Calculated properties

Compound; Symmetry; Case; experiment; Method; Remark; Result
tetragonal VDyO4; I4_1/amd, no. 141; r²SCAN-relaxed geometry; band gap = 3.65 eV (powder, diffuse reflectance); DD-RSH-CAM; 4f levels left out; computed smallest direct gap 6.09 eV
sodalite-type WAl6Ca4O16; I-43m, no. 217; -; -; revPBE; -; computed E_gap 4.14 eV
tolbachite (CuCl2); -; -; a = 6.799, b = 3.294, c = 6.772 Å (monoclinic layered, 2.55 K, neutron powder diffraction, on the paper's own axes); LAK; -; "unit cell dimension a 7.119 angstrom; b 3.334 angstrom; lattice parameter c 6.687 angstrom; lattice parameter β 121.12 °"
B19 TiPd; Pmma; -; -; revPBE+D3; -; net magnetization 0.00 μB/atom
BaH2; Pnma; on the r2SCAN structure; formation enthalpy = -177 kJ/mol (298 K); RPA; -; ΔEf -0.62 eV atom⁻¹
rock-salt EuO; -; -; formation enthalpy = -141.3 kcal/mol (oxygen bomb calorimetry); B3LYP; -; ΔEf -2.93 eV atom⁻¹
B3 AlSb; -; -; electronic permittivity = 10.24; r2SCANh; -; clamped-ion dielectric permittivity ε(∞) 9.68
orthorhombic CrCl2; Pnnm, no. 58; -; ordered moment = 3.86 μB (distorted rutile, for Cr); vdW-DF2; -; spin moment of chromium 3.38 μB
hexagonal ReB4; P6_3/mmc, no. 194; -; -; r2SCAN+D4; -; ΔEf -0.21 eV atom⁻¹
GdRh2; Fd-3m; -; saturation moment per atom = 2.27 μB (cubic Laves); r2SCANh; -; net magnetization 2.27 μB/atom
Sr2AlNbO6; Fm-3m; -; a = 7.786 Å (experimental cell edge); r2SCAN+D3; -; unit cell dimension a 7.764 angstrom
L12 Al3Sc; -; -; formation enthalpy = -174 kJ/mol, or -0.451 eV/atom (L12 ordered cubic, 300 K); r2SCAN+D3; -; ΔEf -0.49 eV atom⁻¹
WLi2O4-I; -; -; formation enthalpy = -1603 kJ/mol, or -2.373 eV/atom; PET-OMATPES (a learned potential that was trained on r2SCAN), at its own relaxed structure and not DFT's; -; ΔEf -2.39 eV atom⁻¹
cubic VO; -; based on the r²SCAN + U crystal structure; -; GLLB-SC; -; computed smallest direct gap 2.42 eV
layered perovskite RuSr2O4; -; -; -; r2SCAN0; -; ΔEf -2.40 eV atom⁻¹
defect stannite In2HgTe4; -; structure relaxed with r2SCAN+D4; -; r2SCAN meta-GGA; of the electrons alone, at long wavelengths; "refractive index 3.12; birefringence 0.0260"
mullite-type Fe4Bi2O9; -; based on the r²SCAN + U crystal structure; optical gap = 2.13 eV (mullite-type, powder, direct transition, calcined above 873 K, diffuse reflectance); HSE06 hybrid DFT; -; computed E_gap 3.59 eV
tetragonal Al14Ca12O33; I-4, no. 82; -; -; revPBE; the highest of several in any direction; ωLO(q → 0) 877 1/cm
cubanite (Fe2CuS3); Pnma, no. 62; -; volume = 18.65 Å³/atom (diffraction); revTPSS; -; volume 17.8 Å^3/atom
inverse spinel Fe2CuO4; Imma, no. 74; -; -; B3LYP; -; clamped-ion dielectric permittivity ε(∞) 6.09
Na2ZnGe2Se6; I4/mcm; -; -; r2SCAN-L; -; ΔEf -0.70 eV atom⁻¹
orthorhombic NaGe3P3; Pmc2_1, no. 26; -; -; RPBE; -; computed smallest direct gap 1.54 eV
wolframite-type WMgO4; P2/c, no. 13; -; -; revTPSS; -; "single-crystal elastic constant C33 280 GPa; single-crystal elastic constant C44 74.1 GPa; single-crystal elastic constant C66 45.2 GPa"
L12 Rh3Zr; -; -; -; BEEF-vdW; -; ΔEf -0.70 eV atom⁻¹
orthorhombic CuPbAsS3; Pmn2_1, no. 31; -; -; optB88-vdW; -; ΔEf -0.37 eV atom⁻¹
wittichenite Cu3BiS3; -; r²SCAN-relaxed geometry; optical gap = 1.2 eV (direct forbidden Tauc fit, optical absorption); CAM-B3LYP; -; computed E_gap 4.38 eV
CsCl-type RhHf; -; -; a = 3.227 Å (experimental value quoted from Pearson's Handbook); r2SCAN+rVV10; -; unit cell dimension a 3.242 angstrom
hexagonal LaBr3; P63/m; -; formation enthalpy = -907.3 kJ/mol (powder, 298.15 K, solution calorimetry in HCl); SCAN; -; ΔEf -2.28 eV atom⁻¹
CrPdO2 delafossite; -; -; -; LAK; -; volume 11.8 Å^3/atom
L12 Pd3Fe; Pm-3m, no. 221; -; a = 3.854 Å (AuCu3 type, 298 K, ordered, long-time annealed, before hydrogen uptake, X-ray powder diffraction); rev-vdW-DF2; -; unit cell dimension a 3.861 angstrom
orthorhombic CuSe3Br; Pmna, no. 53; -; -; HSE06+D3; -; "isotropic shear modulus 17.2 GPa; isotropic Young's modulus 43.0 GPa; isotropic transverse contraction ratio 0.251; single-crystal elastic constant C11 78.9 GPa; single-crystal elastic constant C12 14.8 GPa; single-crystal elastic constant C13 26.0 GPa"
Y5Si3; P63/mcm; -; -; HSE06+D3; -; ΔEf -0.89 eV atom⁻¹